DFT results

Formula & Space group & Case & Theory & Result & experiment \\
\hline
PtHfSe$_{4}$ & P2/m & - & PET-OMAD-S+D3(BJ) (machine-learned potential) & arithmetic mean of the Voigt and Reuss shear moduli 25.43 GPa; E$_{VRH}$ 65.11 GPa & - \\
orthorhombic CaCl$_{2}$ & Pnnm & - & LDA & arithmetic mean of the Voigt and Reuss shear moduli 10.61 GPa; E$_{VRH}$ 28.94 GPa; polycrystalline Poisson's ratio ν (Hill average) 0.363; polycrystalline P-wave velocity 4.527 km/s; isotropic aggregate V$_{S}$ 2.097 km/s & - \\
Rb2WI6 & Fm-3m & - & PET-OMat-S (machine-learned potential) & arithmetic mean of the Voigt and Reuss shear moduli 4.70 GPa; E$_{VRH}$ 11.90 GPa; C$_{11}$ 11.92 GPa; C$_{12}$ 6.76 GPa; C$_{44}$ 7.02 GPa; polycrystalline Poisson's ratio ν (Hill average) 0.266 & - \\
Ga$_{3}$P$_{2}$Sb & I$\bar{4}$m2 & - & PBE & arithmetic mean of the Voigt and Reuss shear moduli 40.08 GPa; E$_{VRH}$ 99.74 GPa; C$_{11}$ 126.9 GPa; C$_{12}$ 22.76 GPa; C$_{13}$ 45.70 GPa & - \\
InN & F$\bar{4}$3m & - & GFN1-xTB (tight binding) & arithmetic mean of the Voigt and Reuss shear moduli 30.68 GPa; E$_{VRH}$ 81.32 GPa; energy relative to wurtzite -9.45 meV per atom; polycrystalline Poisson's ratio ν (Hill average) 0.325; empirical-model Hv 4.633 GPa; polycrystalline P-wave velocity 4.392 km/s & InN (P63mc): nanoindentation hardness = 8.8 GPa (295 K, nanoindentation on the basal faces) \\
Co & Fd$\bar{3}$m & - & EAM (force field) & arithmetic mean of the Voigt and Reuss shear moduli 74.59 GPa; E$_{VRH}$ 198.9 GPa; energy relative to hcp 273.5 meV per atom; polycrystalline Poisson's ratio ν (Hill average) 0.333; polycrystalline P-wave velocity 6.095 km/s; isotropic aggregate V$_{S}$ 3.047 km/s & Co (P63/mmc): longitudinal speed of sound = 5.73 km/s (298 K), transverse speed of sound = 3000 m/s; Co (hcp, P63/mmc): shear modulus = 76.4 GPa, Young's modulus = 200 GPa; Co (α (hexagonal), P63/mmc): Poisson's ratio = 0.32 \\
ordered HfSi$_{0.5}$Ge$_{0.5}$O$_{4}$ & Imm2 & - & SevenNet-0+D3(BJ) (machine-learned potential) & arithmetic mean of the Voigt and Reuss shear moduli 93.65 GPa; E$_{VRH}$ 244.9 GPa; polycrystalline Poisson's ratio ν (Hill average) 0.307; polycrystalline P-wave velocity 6.649 km/s; isotropic aggregate V$_{S}$ 3.506 km/s; θ$_{D}$ from the mean sound velocity 530.6 K & - \\
ordered Cd$_{0.5}$Zn$_{0.5}$S$_{0.5}$Se$_{0.5}$ & P3m1 & at the lattice parameters of HgZnSSe & PBEsol & arithmetic mean of the Voigt and Reuss shear moduli 22.12 GPa; E$_{VRH}$ 58.99 GPa; C$_{11}$ 89.08 GPa; C$_{12}$ 45.96 GPa; C$_{13}$ 38.47 GPa & - \\
VNi$_{2}$Co$_{2}$Si$_{3}$ & Pm & - & SevenNet-l3i5 (machine-learned potential) & arithmetic mean of the Voigt and Reuss shear moduli 41.46 GPa; E$_{VRH}$ 115.4 GPa & - \\
Pd$_{3}$CoGeSi$_{3}$ & Pm & - & PET-OMat-S (machine-learned potential) & arithmetic mean of the Voigt and Reuss shear moduli 56.98 GPa; E$_{VRH}$ 151.3 GPa; polycrystalline Poisson's ratio ν (Hill average) 0.328; polycrystalline P-wave velocity 5.402 km/s; isotropic aggregate V$_{S}$ 2.736 km/s; θ$_{D}$ from the mean sound velocity 373.6 K & - \\
hexagonal diamond Si & P63/mmc & - & MACE-MPA-0 (machine-learned potential) & arithmetic mean of the Voigt and Reuss shear moduli 53.12 GPa; E$_{VRH}$ 132.3 GPa; C$_{11}$ 158.6 GPa; C$_{12}$ 58.15 GPa; C$_{13}$ 32.42 GPa; C$_{33}$ 216.9 GPa & Si (Fd-3m): shear modulus = 67 GPa (polycrystal, 298 K), Young's modulus = 161 GPa (polycrystal, polysilicon) \\
In$_{4}$P$_{2}$NSb & R3m & - & MACE-MPA-0 (machine-learned potential) & arithmetic mean of the Voigt and Reuss shear moduli 19.23 GPa; E$_{VRH}$ 52.24 GPa; C$_{11}$ 85.16 GPa; C$_{12}$ 43.56 GPa; C$_{13}$ 47.99 GPa; C$_{33}$ 109.2 GPa & - \\
GaIn$_{2}$ScO$_{6}$ & P$\bar{6}$m2 & - & r2SCAN & arithmetic mean of the Voigt and Reuss shear moduli 71.66 GPa; E$_{VRH}$ 190.1 GPa; C$_{11}$ 280.4 GPa; C$_{12}$ 167.6 GPa; C$_{13}$ 118.8 GPa & - \\
ordered Cd$_{0.5}$Hg$_{0.5}$S$_{0.5}$Te$_{0.5}$ & P3m1 & - & Stillinger-Weber (force field) & arithmetic mean of the Voigt and Reuss shear moduli 20.67 GPa; E$_{VRH}$ 54.63 GPa; C$_{11}$ 78.81 GPa; C$_{12}$ 39.48 GPa; C$_{13}$ 34.36 GPa; C$_{33}$ 85.63 GPa & - \\
Mo$_{2}$Ba$_{3}$O$_{7}$ & I4/mmm & - & PET-OMAD-S (machine-learned potential) & arithmetic mean of the Voigt and Reuss shear moduli 64.06 GPa; E$_{VRH}$ 166.6 GPa; C$_{11}$ 255.3 GPa; C$_{12}$ 92.27 GPa; C$_{13}$ 87.29 GPa; C$_{33}$ 213.8 GPa & - \\
Sc3In2N5 & C2/m & - & PET-OMAD-S (machine-learned potential) & arithmetic mean of the Voigt and Reuss shear moduli 115.5 GPa; E$_{VRH}$ 287.1 GPa & - \\